Comparing methods with experiment: lattice constant c

Ruddlesden-Popper SrGd2Al2O7. In the lab it is 19.78 Å (X-ray diffraction). Calculations give 19.91 Å with PBE+U and 19.58 Å with GGA-PBEsol.

shandite-type Co3Sn2S2. In the lab it is 13.193 Å (295 K, powder neutron diffraction). Calculations give 13.16 Å with GGA-PBE, 13.3 Å with PBE0 and 12.85 Å with LDA.

PbFCl-type GdOBr (P4/nmm). In the lab it is 8.116 Å. Calculations give 9.137 Å with GGA-PBE.

Na4BeAlSi4O12Cl (I-4). In the lab it is 8.874 Å (tugtupite), 8.856 Å (306 K, diffraction), 8.856 Å (338 K, diffraction) and 8.873 Å (tugtupite). Calculations give 8.87 Å with r²SCAN.